Calculations on BaZnGa2Al (I-4m2, No. 119) with HSE06 hybrid DFT yield a mean density of states in a window of roughly ±0.2 eV centred on EF of 0.275 states/eV per atom.
Calculations on Sc4C2SbP (P-6m2, No. 187) with r2SCAN meta-GGA yield a mean density of states in a window of roughly ±0.2 eV centred on EF of 0.218 states/eV per atom.
Calculations on VRuIrGa (F-43m, No. 216) with rSCAN yield a mean density of states in a window of roughly ±0.2 eV centred on EF of 0.706 states/eV per atom, a Fermi velocity averaged over the Fermi surface of 1.743 10⁵ m/s, a spin polarization near EF of 95.89 % and a maximum site-projected spin moment of 1.043 Bohr magnetons.
With HSE06 hybrid DFT, we obtain for BaZnCu (P-6m2, No. 187) a mean density of states in a window of roughly ±0.2 eV centred on EF of 0.546 states/eV per atom and a Fermi velocity averaged over the Fermi surface of 6.242 10⁵ m/s.
With DFT (PBEsol), we obtain for FePtNi (I4mm, No. 107) a mean density of states in a window of roughly ±0.2 eV centred on EF of 0.784 states/eV per atom, a Fermi velocity averaged over the Fermi surface of 4.100 10⁵ m/s, a spin polarization near EF of -45.14 % and a maximum site-projected spin moment of 2.800 Bohr magnetons.
With DFT-LDA, we obtain for LaZnSi (P-6m2, No. 187) (biaxially strained by +1% in the (0001) plane) a mean density of states in a window of roughly ±0.2 eV centred on EF of 0.839 states/eV per atom, a Fermi velocity averaged over the Fermi surface of 2.904 10⁵ m/s, an E(ε) − E(0) of 2.539 meV per atom and a mean in-plane normal stress in the tension-positive convention of 1.934 GPa.
Calculations on BaPdO3 (Pm-3m, No. 221) with HSE06 hybrid DFT yield a mean density of states in a window of roughly ±0.2 eV centred on EF of 0.318 states/eV per atom.
Calculations on TaTiMoS6 (P3m1, No. 156) with rVV10+SOC yield a mean density of states in a window of roughly ±0.2 eV centred on EF of 0.437 states/eV per atom.
With LAK, we obtain for CaSn2As (P4/mmm, No. 123) a mean density of states in a window of roughly ±0.2 eV centred on EF of 0.444 states/eV per atom.
Calculations on CaTiNi2 (P4/mmm, No. 123) with DFT-LDA yield a mean density of states in a window of roughly ±0.2 eV centred on EF of 0.682 states/eV per atom and a Fermi velocity averaged over the Fermi surface of 3.300 10⁵ m/s.
Calculations on BeZnSnPbBi4 (I-4, No. 82) with DFT-LDA yield a mean density of states in a window of roughly ±0.2 eV centred on EF of 0.190 states/eV per atom.
Calculations on Ti3Ni (P4/mmm, No. 123) with WC yield a mean density of states in a window of roughly ±0.2 eV centred on EF of 1.133 states/eV per atom and a Fermi velocity averaged over the Fermi surface of 2.392 10⁵ m/s.
Calculations on Ru2Rh (P6_3/mmc, No. 194) with r2SCAN+SOC yield a mean density of states in a window of roughly ±0.2 eV centred on EF of 0.966 states/eV per atom.
With MS-PBEl, we obtain for Cu2CdPbS2Se2 (C2, No. 5) (at the lattice parameters of Cu2CdGeS2Se2) a mean density of states in a window of roughly ±0.2 eV centred on EF of 0.111 states/eV per atom.
With HSE06 hybrid DFT, we obtain for NbZn2Ag (P4/mmm, No. 123) a mean density of states in a window of roughly ±0.2 eV centred on EF of 0.280 states/eV per atom and a Fermi velocity averaged over the Fermi surface of 7.244 10⁵ m/s.
With MS0, we obtain for ZnPdAu6 (I4/mmm, No. 139) (remark: doubtful) a mean density of states in a window of roughly ±0.2 eV centred on EF of 0.327 states/eV per atom.
Calculations on CoCu2In2 (P3m1, No. 156) with r2SCAN meta-GGA yield a mean density of states in a window of roughly ±0.2 eV centred on EF of 0.385 states/eV per atom, a spin polarization near EF of -28.57 % and a maximum site-projected spin moment of 1.545 Bohr magnetons.
With DFT-LDA, we obtain for NbWSiC3 (P3m1) (+1.6% biaxial strain in the (10-10) plane) a mean density of states in a window of roughly ±0.2 eV centred on EF of 0.446 states/eV per atom, an E(ε) − E(0) of 8.402 meV per atom and a mean in-plane normal stress in the tension-positive convention of 7.066 GPa.
With HSE06 hybrid DFT, we obtain for ZrNbAs2 (P-6m2, No. 187) a mean density of states in a window of roughly ±0.2 eV centred on EF of 0.400 states/eV per atom.
Calculations on Si2CGe (Fmm2) (-1.6% uniaxial strain along [001]) with SCAN+rVV10 yield a mean density of states in a window of roughly ±0.2 eV centred on EF of 0.031 states/eV per atom, an E(ε) − E(0) of 2.345 meV per atom and an applied uniaxial stress (σ > 0 for tension) of -2.869 GPa.
With optB86b-vdW, we obtain for WRu2Ni (P4/mmm, No. 123) (-1% uniaxial deformation along [001]) a mean density of states in a window of roughly ±0.2 eV centred on EF of 0.613 states/eV per atom, a Fermi velocity averaged over the Fermi surface of 4.516 10⁵ m/s, an E(ε) − E(0) of 1.011 meV per atom and an applied uniaxial stress (σ > 0 for tension) of -2.379 GPa.
Calculations on Ca2CuO3 (Immm) (+1.5% uniaxial strain along [001], other dimensions held) with r2SCAN meta-GGA yield a mean density of states in a window of roughly ±0.2 eV centred on EF of 0.119 states/eV per atom, an E(ε) − E(0) of 2.272 meV per atom and an applied uniaxial stress (σ > 0 for tension) of 3.850 GPa.
Calculations on BaIrSiO6 (P312) (-2% uniaxial strain along [11-20]) with r2SCAN+rVV10 yield a mean density of states in a window of roughly ±0.2 eV centred on EF of 0.202 states/eV per atom, a spin polarization near EF of 64.98 %, a maximum site-projected spin moment of 1.252 Bohr magnetons, an E(ε) − E(0) of 2.662 meV per atom and an applied uniaxial stress (σ > 0 for tension) of -3.065 GPa.
Calculations on NiCu2 (I4/mmm, No. 139) (-2.4% uniaxial deformation along [110]) with DFT (PBEsol) yield a mean density of states in a window of roughly ±0.2 eV centred on EF of 0.660 states/eV per atom, a Fermi velocity averaged over the Fermi surface of 4.508 10⁵ m/s, an E(ε) − E(0) of 1.787 meV per atom and an applied uniaxial stress (σ > 0 for tension) of -2.199 GPa.
With DFT (PBEsol), we obtain for CoAg7 (I4/mmm) (remark: not the ground state) a mean density of states in a window of roughly ±0.2 eV centred on EF of 0.561 states/eV per atom, a spin polarization near EF of -49.58 %, a G_Hill of 39.65 GPa, a Young's modulus (Voigt–Reuss–Hill average) of 107.5 GPa, a single-crystal elastic constant C11 of 155.7 GPa and a single-crystal elastic constant C12 of 103.2 GPa.
Calculations on Cu (biaxially strained by +0.5% in the (110) plane) with r2SCAN meta-GGA yield a mean density of states in a window of roughly ±0.2 eV centred on EF of 0.286 states/eV per atom, a Fermi velocity averaged over the Fermi surface of 11.39 10⁵ m/s, an orientationally averaged unscreened plasma frequency of 9.241 eV, a direction-averaged ρλ of 6.592 10⁻¹⁶ Ω m², an E(ε) − E(0) of 0.548 meV per atom and a mean in-plane normal stress in the tension-positive convention of 1.449 GPa. In the lab, unstrained Cu (Fm-3m) shows a plasma energy of 8.8 eV (Drude fit to optical data).
With r2SCAN meta-GGA, we obtain for MgRh3In2 (P-3m1, No. 164) a mean density of states in a window of roughly ±0.2 eV centred on EF of 0.244 states/eV per atom, an orientationally averaged unscreened plasma frequency of 4.315 eV, an ωp (basal plane) of 4.746 eV, a ħω_p,c of 3.287 eV, a direction-averaged ρλ of 21.06 10⁻¹⁶ Ω m² and an in-plane ρλ product of 18.34 10⁻¹⁶ Ω m².
With DFT (PBEsol), we obtain for HgAs4Sb4S (R3m, No. 160) a mean density of states in a window of roughly ±0.2 eV centred on EF of 0.237 states/eV per atom.
Calculations on IrCoAl2 (Fm-3m, No. 225) with optB88-vdW yield a mean density of states in a window of roughly ±0.2 eV centred on EF of 0.473 states/eV per atom and a Fermi velocity averaged over the Fermi surface of 3.330 10⁵ m/s.
With DFT-LDA, we obtain for YTiCu (P4/nmm) (on the lattice of YScCu) a mean density of states in a window of roughly ±0.2 eV centred on EF of 1.176 states/eV per atom and a maximum site-projected spin moment of 0.000 Bohr magnetons.
With r2SCAN meta-GGA, we obtain for Zr2MnVPt4 (Cmmm, No. 65) a mean density of states in a window of roughly ±0.2 eV centred on EF of 0.586 states/eV per atom, a spin polarization near EF of 7.18 % and a maximum site-projected spin moment of 4.120 Bohr magnetons.
Calculations on antiperovskite Sc3SnC with MS0 yield a mean density of states in a window of roughly ±0.2 eV centred on EF of 0.485 states/eV per atom.